Simulation summary

formula	symmetry	system	theory	calculated band-gap energy [eV]	experiment
α-nitrogen	Pa-3, #205	-	vdW-DF3-opt1	7.13	N2 (Pa-3): optical gap = 8.5 eV (film, 6 K, VUV absorption)
Ca2IrInN (calcium iridium indium nitride)	P4/mmm, #123	-	HISS	0.00	-
In3Al2P3As2	R3m, #160	-	r2SCAN0	2.36	-
cubic manganese hexafluorozirconate	-	-	GGA-PBEsol	2.38	-
lithium metaplumbate	C2/c, #15	-	rev-vdW-DF2	1.31	-
Mg4TaNbN6 (magnesium tantalum niobium nitride)	Cm, #8	+2.4% (100) biaxial strain	MS2	3.09	-
GaAl3NAs3	P3m1	-	r²SCAN	0.00	-
BaIn2P2	P63/mmc	-	evGW@r2SCAN	0.74	-
Cd6HgS6Se	R3m	-	HSE	1.31	-
Sr4MnPdO6 (strontium manganese palladium oxide)	C2/m, #12	-	GAM	0.00	-
Sr-Pd-Cu compound Sr2PdCu	R3m, #160	-1% (11-20) biaxial strain	GGA-PBEsol	0.00	-
4H-tin(IV) sulfide	-	-	optB86b-vdW	0.88	band gap = 2.22 eV (4-layer polytype, optical absorption)
SrCo2Al3	P6/mmm	-	MS-B86bl	0.00	-
Ta2Co	I4/mcm	+1% biaxial strain in the (110) plane	PBEsol+DMFT	0.00	unstrained Ta2Co (C16, I4/mcm): band gap = 0 eV (a metal, no gap)
In6GaPAs6	R3m, #160	-	HSE12	0.52	-
Zn6S5Se	P3m1	-	B3PW91	3.06	-